Simulation summary

1. CrZr6I12 (space group R-3): r²SCAN atomic volume 36 A^3/atom
2. V6PdBe (space group Pm-3, no. 200): r²SCAN atomic volume 13 A^3/atom
3. InGa2Al2Sb5 (space group C2): r2SCAN+rVV10 atomic volume 30 A^3/atom
4. VTc6C (space group R-3, no. 148): r²SCAN atomic volume 13 A^3/atom
5. Tl2ReO3F3 (space group P3m1, no. 156): r2SCAN+rVV10 atomic volume 16 A^3/atom
6. CuFeO2 (space group Pna21): r2SCAN+U atomic volume 12 A^3/atom [experimental value: CuFeO2 (R-3m): volume 11.41 Å³/atom (diffraction)]